DFT results

With HSE, we obtain for SrGaSiH in P3m1 (remark: without LO-TO splitting) a maximum zone-center phonon frequency (no LO-TO splitting) of 1151 1/cm.

With LDA, we obtain for Bi3Se4 in R-3m, No. 166 ((0001)-plane biaxial strain: -3%) an average DOS within approximately ±0.2 eV of the Fermi level of 0.535 states/eV per atom and an average in-plane normal stress (+ tensile, − compressive) of -1.567 GPa.

With HSE, we obtain for NbNa2CsO4 in I-42m, No. 121 (remark: doubtful) a reciprocal of the direction-averaged inverse hole effective mass of 2.351 m_0.

With r²SCAN, we obtain for CsIF6 in R-3, No. 148 a photon energy at which the absorption coefficient reaches 10 μm⁻¹ of 4.405 eV, a reflectance R at λ = 589 nm of 7.255 %, a n(589 nm) of 1.737, an absorption index k at 589 nm of 0.000 and a n(193 nm) of 1.653.

Calculations on CoCaGe in C2/m, No. 12 (pressure: 6 GPa) with HSE yield a calculated E_g of 0.00 eV.

With vdW-DF-cx, we obtain for CdPt2Sc in P4/mmm, No. 123 an average DOS within approximately ±0.2 eV of the Fermi level of 0.290 states/eV per atom and a Fermi velocity averaged over the Fermi surface of 7.286 10⁵ m/s.

With WC, we obtain for Na3SF in Pm-3m, No. 221 an E_f of -1.68 eV atom⁻¹.

Calculations on Mg3BN3 in P4/mmm, No. 123 with GGA-PBEsol yield a G_VRH of 51.66 GPa, a modulus of elasticity (Hill average) of 135.7 GPa, an elastic stiffness constant C11 of 279.0 GPa, an elastic stiffness constant C12 of 25.52 GPa and an elastic stiffness constant C13 of 52.53 GPa.

With r²SCAN, we obtain for Ti2YLaO6 in P4/mmm, No. 123 an E_f of -3.41 eV atom⁻¹.

Calculations on Ca2LaAg2In7 in R-3m with r2SCAN-L yield an average DOS within approximately ±0.4 eV of the Fermi level of 0.437 states/eV per atom.

With WC, we obtain for Bi2SnAgTe4 in P2/m, No. 10 (pressure: 8 GPa) an average DOS within approximately ±0.2 eV of the Fermi level of 0.376 states/eV per atom.

With PBEsol+DMFT, we obtain for Ti3C2O in C2/m, No. 12 a highest long-lived on-site d-electron moment in the paramagnetic (PM) phase of 0.071 μ_B, an instantaneous d-shell moment (maximum over sites) of 1.488 μ_B and an effective mass enhancement of 1.137.

With SCAN, we obtain for Hg3S2Se in P-4m2, No. 115 (remark: doubtful: it includes the strain energy of another functional's geometry) an E_f of -0.22 eV atom⁻¹.

Calculations on a 2D form of GaB3N2P2 (-1% in-plane uniaxial strain perpendicular to the shortest lattice vector) with HSE yield a cell parameter a of 3.061 Å, a b-axis length of 5.197 Å, an avg. NN distance r_NN of 1.612 Å, a distance between the outermost atomic planes of 3.414 Å, a shortest N nearest-neighbour distance of 1.376 Å and a longest N bond length in the first coordination shell of 1.418 Å.

Calculations on AgSmLa2 in I4/mmm, No. 139 with GGA-PBEsol (remark: not the ground state) yield an average DOS within approximately ±0.2 eV of the Fermi level of 3.332 states/eV per atom, a spin polarisation in the vicinity of the Fermi level of 60.73 % and a maximum spin magnetic moment on a single atom of 5.700 μ_B.

Calculations on C4H9N in P21/c, No. 14 with HSE06+D3 yield a calculated E_g of 5.58 eV.

With r²SCAN, we obtain for Cu2BaSi in Pmmn, No. 59 (keeping the BaNi2Si lattice) a calculated E_g of 0.00 eV.

With r²SCAN, we obtain for CoPd2Ni9 in P4/mmm (remark: doubtful: it includes the strain energy of another functional's geometry) an E_f of 0.02 eV atom⁻¹.

With HSE, we obtain for Mn2Ga5 in P4/mbm (+1.2% biaxial strain in the (110) plane) a total magnetic moment per atom of 0.91 μB/atom. When unstrained Mn2Ga5 (P4/mbm) is measured, the saturation moment per atom is 0.3871 μB (magnetisation measurement).

With r²SCAN, we obtain for delafossite InCuO2 ([1-100], [11-20] shear strain component = +3%) a calculated E_g (direct) of 1.169 eV.

Calculations on Ta2RuCo3Ni2 in Cmmm with GGA-PBEsol yield an atomic volume of 12.2 Å3/atom.

With GGA-PBEsol, we obtain for CuLiNaF6 in P-31m, No. 162 an atomic volume of 12.2 Å3/atom.

With GGA-PBEsol, we obtain for Cd2SrAs2 in P-3m1, No. 164 a lowest q = 0 optical phonon frequency ν_opt (minus sign if imaginary) of 61.72 1/cm.

With HSE, we obtain for MnSr2N2O8 in C2/m, No. 12 a density of 3.673 g cm⁻³, an avg. NN distance r_NN of 1.603 Å, a cell parameter a of 11.54 Å, a b-axis length of 4.937 Å, a unit cell dimension c of 6.285 Å and a cell angle beta (conventional cell) of 102.8 deg.

With PET-OMat-S+D3(BJ) (machine-learned potential), we obtain for Sr2Ni3O8 in C2/m (remark: without LO-TO splitting) a maximum zone-center phonon frequency (no LO-TO splitting) of 638 1/cm.

Calculations on GaAl5SbAs5 in Pmm2 (+1.5% shear strain between [100] and [010]) with rMS-RPBEl yield a calculated E_g of 1.20 eV.

Calculations on ScSb3Se6 in R-3m, No. 166 ((0001)-plane biaxial strain: -1%) with r2SCAN+rVV10 yield a (0001) out-of-plane strain of 0.860 %.

Calculations on CdGd3O in R-3m with GGA-PBEsol yield a density of 9.166 g cm⁻³, an avg. NN distance r_NN of 2.583 Å, a cell parameter a of 6.737 Å, a unit cell dimension c of 8.299 Å and a mean Cd-site bond distance (CN = 12) of 3.375 Å.

Calculations on Ni3Pt2Co2 in C2/m, No. 12 with r²SCAN yield a lowest q = 0 optical phonon frequency ν_opt (minus sign if imaginary) of 102.3 1/cm.

Calculations on SiS2 in I4/mcm, No. 140 with PET-OMat-S+D3(BJ) (machine-learned potential) yield an atomic volume of 25.7 Å3/atom. In the lab, SiS2 (I-42d) shows a volume of 21.34 Å³/atom (diffraction).

With r²SCAN, we obtain for AgLaCa in I4mm, No. 107 an average DOS within approximately ±0.2 eV of the Fermi level of 1.214 states/eV per atom and a Fermi velocity averaged over the Fermi surface of 2.961 10⁵ m/s.

Calculations on PbSr5Se6 in P-31m, No. 162 (keeping the Sr5PbTe6 lattice) with GGA-PBEsol yield a G_VRH of 15.87 GPa, a modulus of elasticity (Hill average) of 36.76 GPa, an elastic stiffness constant C11 of 41.56 GPa, an elastic stiffness constant C12 of 9.08 GPa and an elastic stiffness constant C13 of 0.02 GPa.